{"formula": "InAl2P2Bi", "sg": "I-4m2", "xc": "r2SCAN", "CBM effective mass [mₑ]": 0.12}
{"formula": "PbPO2Br", "sg": "I4mm, tetragonal", "xc": "r2SCAN", "calculated electronic band gap [eV]": 0.96}
{"formula": "B2CSe", "sg": "I-42d, tetragonal", "xc": "MACE-MPA-0 (machine-learned potential)", "mean atomic volume [Å³/atom]": 10.2}
{"formula": "Ba4SbAs", "sg": "P4/mmm, tetragonal", "xc": "HSE06", "bulk modulus K [GPa]": 27}
{"formula": "CsK2RhCl6", "sg": "R-3", "case": "at 6 GPa", "xc": "HSE06", "frequency of the lowest Γ-point optical mode (negative values denote imaginary frequencies) [cm⁻¹]": 33.79}
{"formula": "Pt3Cu2", "sg": "R-3m", "case": "at 16 GPa", "xc": "HSE06", "calculated electronic band gap [eV]": 0.00}
{"formula": "Mg4IrAuIn2", "sg": "P-6m2, hexagonal", "xc": "SG4", "mean density of states in a window of roughly ±0.2 eV centred on E_F [states/eV per atom]": 0.360}
{"formula": "AgIn4AlSe8", "sg": "P-42m, tetragonal", "xc": "PET-OMAD-S (machine-learned potential)", "mean atomic volume [Å³/atom]": 27.3}
{"formula": "V5Pd", "sg": "Cmmm", "xc": "r2SCAN", "frequency of the lowest Γ-point optical mode (negative values denote imaginary frequencies) [cm⁻¹]": 144.3}
{"formula": "Cu2In2STe2Se", "sg": "P1, triclinic", "xc": "PBEsol", "bulk modulus K [GPa]": 59}
{"formula": "YScCu2Ga2", "sg": "P-3m1, trigonal", "xc": "r2SCAN", "mean atomic volume [Å³/atom]": 17.8}
{"formula": "NaLiSe", "sg": "F-43m, cubic", "xc": "B3PW91", "calculated minimum direct energy gap [eV]": 3.850}
{"formula": "TiNbB4", "sg": "Pmma", "case": "2 + 2 superlattice", "xc": "r2SCAN", "electron-phonon coupling strength λ": 0.392, "electron mean free path at 300 K [nm]": 11.20}
{"formula": "3C-SiC", "sg": "F-43m, cubic", "case": "+0.5% biaxial strain parallel to (111)", "xc": "MACE-MPA-0 (machine-learned potential)", "remark": "without LO-TO splitting", "highest phonon wavenumber at q = 0 (without LO–TO splitting) [cm⁻¹]": 742, "measured": "unstrained SiC (3C (zinc blende), F-43m): highest zone-centre phonon 797.5 cm⁻¹ (292 K, FTIR reflectance)"}
{"formula": "CuAu-ordered GaAlN2", "sg": "P-4m2, tetragonal", "case": "at 3 GPa", "xc": "r2SCAN", "frequency of the lowest Γ-point optical mode (negative values denote imaginary frequencies) [cm⁻¹]": 258.6, "average κ_L at 300 K [W/m-K]": 160.5, "basal-plane (⊥ c) lattice thermal conductivity at T = 300 K [W/m-K]": 175.9, "lattice thermal conductivity κ_L along c at 300 K [W/m-K]": 129.9, "directionally averaged lattice thermal conductivity at 300 K without isotope scattering [W/m-K]": 173.4}
{"formula": "PtAu5", "sg": "Cmmm, orthorhombic", "case": "-1.2% biaxial strain parallel to (100)", "xc": "HSE06", "mean density of states in a window of roughly ±0.2 eV centred on E_F [states/eV per atom]": 0.250, "strain energy per atom [meV/atom]": 0.882, "⟨σ_∥⟩ (tension positive) [GPa]": -0.986}